Calculated properties

Crystal & Symmetry & System & Theory & Remark & Result & observed \\
\hline
orthorhombic Al4CO4 & Cmc21 & - & MACE-MPA-0 (machine-learned potential) & - & ΔEf -2.43 eV per atom & formation enthalpy = -2303 kJ/mol (powder, 298.15 K, vapour pressure measurements) \\
tetragonal Sr2PtZn3Ga4 & P-4m2 & - & r2SCAN+SOC & - & density of electronic states g(E) within roughly 0.4 eV on either side of the Fermi level 0.415 states/eV per atom & - \\
Pd5GaP & P4/mmm & Zn substituting for Ga, 1 in 4 & r2SCAN+D3(BJ)+SOC & doubtful: it includes the strain energy of another functional's geometry & substitution energy 0.43 eV & - \\
ZrPd14Au & P4/mmm & neutral C interstitial, 32-atom cell & r2SCAN+SOC & - & density of electronic states g(E) within roughly 0.4 eV on either side of the Fermi level 0.882 states/eV per atom & - \\
BaCa2Zn2Ga2 & R-3m & neutral O interstitial, 28-atom cell, from the pure elements & DFT-HSE06 & doubtful: it includes the strain energy of another functional's geometry & energy of formation -4.62 eV & - \\
YAuSi & P31m & neutral Y vacancy, 27-atom cell & DFT-PBEsol & - & density of electronic states g(E) within roughly 0.4 eV on either side of the Fermi level 0.373 states/eV per atom & - \\
rhombohedral CoPt2Ni & R-3m & (11-20) surface plane, 6.7 Å thin film & HISS & - & calculated bandgap energy 0.00 eV & - \\
triclinic ordered Zn0.5Cd0.5N6 & P1 & - & DFT-r2SCAN & - & calculated bandgap energy 3.29 eV & - \\
tetragonal Sr2Ca3Bi2O2 & P-4m2 & - & SevenNet-0 (machine-learned potential) & - & bulk elastic modulus 44 GPa & - \\
Cr2InCl6 & P-31m & - & SevenNet-0 (machine-learned potential) & - & ΔEf -1.16 eV per atom & - \\
HfIrAl2 & Cmcm & (010) surface, 4.8 Å film & PET-OMat-S (machine-learned potential) & - & γ_surf 1.69 J m-2 & - \\
BaSr2Mg & C2/m & - & DFT-r2SCAN & - & density of electronic states g(E) within roughly 0.4 eV on either side of the Fermi level 1.105 states/eV per atom & - \\
Cr2In4SeS7 & Cm & - & DFT-PBEsol & - & ΔEf -0.57 eV per atom & - \\
tetragonal YFe2BSi & I4mm & - & DFT-r2SCAN & - & lattice constant a 3.664 angstrom; lattice constant c 9.959 angstrom & - \\
hexagonal perovskite RbCoCl3 & P63/mmc & (11-20) surface plane, 13.8 Å thin film & DFT-PBEsol & - & density of electronic states g(E) within roughly 0.2 eV on either side of the Fermi level 0.862 states/eV per atom; near-EF spin polarization -97.48 %; largest on-site spin moment 2.484 Bohr magnetons & - \\
hexagonal MgNi6P4 & P-6m2 & - & PBEsol+DMFT & - & maximum PM-phase persistent d-shell moment 0.052 Bohr magnetons; largest unscreened (instantaneous) d-shell local moment 1.009 Bohr magnetons; effective mass enhancement 1.219 & - \\